Computed values

Crystal & Space group & Case & Theory & Remark & Result & lab value \\
\hline
Ir3Zn & P-6m2 & (11-20) surface, 8.2 Å film & HSE06 hybrid DFT & - & density of electronic states g(E) within roughly 0.2 eV on either side of the Fermi level 0.508 states/eV per atom & - \\
In3PSb2 & P-3m1 & S substituting for P, 1 in 4 & r2SCAN meta-GGA & - & unit-cell edge length a 4.097 Å; lattice constant c 10.63 Å; average distance from the dopant site to its 6 nearest neighbors 2.859 Å; relative change in volume per atom 0.451 % & - \\
monoclinic Pd$_{2}$Cu$_{5}$ intermetallic & C2/m & - & DFT (PBEsol) & - & density of electronic states g(E) within roughly 0.4 eV on either side of the Fermi level 0.321 states/eV per atom & - \\
tetragonal ordered In$_{0.2}$Al$_{0.8}$P & I-4 & (100) surface plane, 17.5 Å film & HISS & - & ionization potential 5.67 eV & - \\
orthorhombic HfRhAl intermetallic & Pnma & - & rev-vdW-DF2 & - & density of electronic states g(E) within roughly 0.4 eV on either side of the Fermi level 0.484 states/eV per atom & - \\
Nb2W8Mo & C2/m & - & DFT (PBEsol) & - & Θ$_{D}$ (elastic) 375.9 K & - \\
hexagonal Mn$_{3}$Fe intermetallic & P6$_{3}$/mmc & - & MACE-MPA-0 (machine-learned potential) & - & volume per atom 10.6 Å³/atom & - \\
trigonal In$_{2}$Ga$_{6}$As$_{5}$Sb$_{3}$ & P3m1 & Se dopant on a Sb site ($\mathrm{Se_{Sb}}$) (next to 1 Ga and 3 In), 1 in 9 & DFT (PBEsol) & - & ΔE$_{sub}$ -0.81 eV & - \\
trigonal Pb$_{2}$SnSTe$_{2}$ & P3m1 & - & r2SCAN+rVV10+SOC & - & theoretical E$_{g}$^dir 0.207 eV & - \\
tetragonal Ag$_{3}$CuAl$_{3}$ intermetallic & I4mm & (110) surface plane, 10.5 Å film & r2SCAN meta-GGA & - & surface energy σ 0.99 J/m2 & - \\
scandium selenide Sc$_{3}$Se & - & (001)-oriented film, about 8 Å thick, with In for the outermost Sc & HSE06 hybrid DFT & - & theoretical energy gap 0.00 eV & - \\
triclinic Au$_{3}$Cu$_{7}$Ga$_{4}$ intermetallic & P-1 & neutral Au-on-Ga antisite ($\mathrm{Au_{Ga}}$) (next to 4 Au and 6 Cu), 28-atom cell, from the pure elements & PET-OMat-S (machine-learned potential) & - & defect formation energy 0.22 eV & - \\
monoclinic titanium cobalt palladium arsenide Ti$_{3}$Co$_{2}$Pd$_{2}$As$_{4}$ & Pm & - & MS1 & - & density of electronic states g(E) within roughly 0.4 eV on either side of the Fermi level 0.604 states/eV per atom & - \\
monoclinic nickel silver selenide NiAgSe$_{3}$ & C2/m & (010) surface plane, 11.6 Å film & BEEF-vdW & - & vacuum work function 5.38 eV & - \\
rhombohedral Y$_{8}$SiAs$_{4}$S$_{3}$ & R-3m & neutral As vacancy defect ($\mathrm{Vac_{As}}$) (site 1 of 2), 32-atom cell, from the pure elements & HSE06 hybrid DFT & doubtful: it includes the strain energy of another functional's geometry & defect formation energy 3.99 eV & - \\
monoclinic Ca$_{3}$YNi$_{8}$ intermetallic & Cm & - & HSE06 hybrid DFT & - & density of electronic states g(E) within roughly 0.4 eV on either side of the Fermi level 0.507 states/eV per atom & - \\
monoclinic magnesium gold fluoride MgAu$_{2}$F$_{8}$ & C2/m & - & rVV10 & - & volume per atom 14.1 Å³/atom & MgAu2F8 (P21/c): volume = 14.02 Å³/atom (diffraction) \\
Cd5SSe4 & I-4 & (100) surface, 19.1 Å film & HISS & - & theoretical energy gap 1.63 eV & - \\
Ru4Sb3AsS4 & P1 & - & AK13 & doubtful & reciprocal of the direction-averaged inverse hole effective mass 0.737 m_0 & - \\
orthorhombic Hf$_{2}$ZrRhAu$_{2}$Al$_{3}$ & Amm2 & neutral H in an interstitial position ($\mathrm{H_{i}}$), 36-atom cell, from the pure elements & rev-vdW-DF2 & doubtful: it includes the strain energy of another functional's geometry & defect formation energy 0.13 eV & - \\
monoclinic CsAsH$_{2}$ & Cm & (010) surface plane, 5.9 Å film & WC & - & ionization potential 3.18 eV & - \\
monoclinic iridium indium oxide IrInO$_{4}$ & P2$_{1}$/c & neutral Li in an interstitial position ($\mathrm{Li_{i}}$), 24-atom cell & MS0 & - & density of electronic states g(E) within roughly 0.4 eV on either side of the Fermi level 0.436 states/eV per atom & - \\
tetragonal scandium iron silicide ScFeSi & I4/mmm & (100) surface plane, 3.8 Å film & DFT (PBEsol) & - & density of electronic states g(E) within roughly 0.2 eV on either side of the Fermi level 1.106 states/eV per atom; spin polarization near the Fermi level -30.07 %; maximum local spin moment 2.123 Bohr magnetons & - \\
rhombohedral Hf$_{2}$Mn$_{3}$Fe intermetallic & R-3m & - & HSE12 & - & spin polarization near the Fermi level 9.49 %; maximum local spin moment 3.607 Bohr magnetons & - \\